Computed values

crystal & space group & system & functional & volume per atom [Å3/atom] & observed \\
\hline
monoclinic SiCO4 & P2, monoclinic & - & PBEsol & 9.6 & - \\
BN & P-6m2 & - & LDA & 8.7 & BN (F-43m): volume 5.91 Å³/atom (diffraction) \\
monoclinic CuSbBr2I2 & P2/m, monoclinic & at 1.5 GPa & MACE-MPA-0+D3(BJ) (machine-learned potential) & 29.1 & - \\
monoclinic GaAlP2 & Cm, monoclinic & - & MACE-MPA-0 (machine-learned potential) & 20.9 & - \\
monoclinic CoPdSi2 & P21, monoclinic & - & PET-OMat-S (machine-learned potential) & 12.6 & - \\
monoclinic SbSe2 & C2/c, monoclinic & - & PBEsol & 27.5 & - \\
orthorhombic zirconium orthogermanate & Cmmm, orthorhombic & at 3 GPa & rigid-ion Morse (force field) & 10.9 & ZrGeO4 (I41/a) at ambient pressure: volume 10.41 Å³/atom (diffraction) \\
orthorhombic InGaP2 & Pmn21, orthorhombic & under uniaxial strain of -2% in the [100] direction & MACE-MPA-0+D3(BJ) (machine-learned potential) & 22.8 & - \\